Ca3Ga3TaSi2O14 (P321): calculated and measured properties

C33
- calculated, revPBE+D3: 214 GPa
- calculated, vdW-DF-cx: 219 GPa
- calculated, HSE06+D3: 241 GPa
- calculated, r2SCAN+rVV10: 236 GPa
- calculated, AM05: 215 GPa
- calculated, PBE0: 227 GPa
- calculated, r2SCAN+D3: 236 GPa
- calculated, r2SCAN+D4: 234 GPa
- calculated, DFT-HSE06: 226 GPa
- calculated, DFT-PBEsol: 221 GPa
- calculated, DFT (LDA): 239 GPa
- calculated, DFT-r2SCAN: 230 GPa
- calculated, r2SCANh: 235 GPa
- calculated, vdW-DF3-opt2: 218 GPa
- measured: 227.3 GPa (296 K, at constant electric field)
- measured: 218.3 GPa (4.2 K, ultrasonic pulse-echo)

C11
- calculated, revPBE+D3: 147 GPa
- calculated, rev-vdW-DF2: 151 GPa
- calculated, optB88-vdW: 153 GPa
- calculated, optB86b-vdW: 153 GPa
- calculated, DFT-r2SCAN: 160 GPa
- calculated, r2SCAN+D3: 164 GPa
- calculated, DFT-HSE06: 157 GPa
- calculated, DFT-PBEsol: 150 GPa
- calculated, HSE06+D3: 164 GPa
- calculated, DFT (LDA): 163 GPa
- calculated, AM05: 145 GPa
- calculated, revTPSS: 149 GPa
- calculated, PBE0: 157 GPa
- calculated, rVV10: 150 GPa
- measured: 156.3 GPa (impedance and pulse-echo)

C13
- calculated, r2SCAN+rVV10: 83.9 GPa
- calculated, BEEF-vdW: 67.9 GPa
- calculated, rev-vdW-DF2: 76.5 GPa
- calculated, vdW-DF3-opt2: 78.1 GPa
- calculated, optB86b-vdW: 77.9 GPa
- calculated, DFT (LDA): 88.1 GPa
- calculated, AM05: 74.3 GPa
- calculated, vdW-DF-cx: 77.2 GPa
- calculated, r2SCAN0: 83.6 GPa
- calculated, DFT-HSE06: 77.1 GPa
- calculated, DFT-r2SCAN: 80.4 GPa
- calculated, PBE0: 77.6 GPa
- calculated, DFT-PBEsol: 78.3 GPa
- calculated, r2SCAN+D3: 83.1 GPa
- measured: 70.6 GPa (4.2 K, ultrasonic pulse-echo)